Crystal & Symmetry & Functional & Result & measured \\
\hline
BeSiP₂ & #33 & r2SCAN & net magnetic moment μ 0.0 Bohr magnetons per atom & - \\
SnIn₄Se₂S₆ & #160 & r2SCAN+rVV10 & enthalpy of formation -0.7 eV atom⁻¹ & - \\
SnK₃BS₅ & #8 & r2SCAN+rVV10 & theoretical density 2.39 g cm⁻³; formation energy with respect to competing phases 45 meV atom⁻¹; crystal binding energy relative to isolated atoms 3.81 eV atom⁻¹ & - \\
CuLuS₂ & #12 & r2SCAN+rVV10 & V/N 19 A^3/atom & CuLuS2 (Pnma): volume = 20.06 Å³/atom (diffraction) \\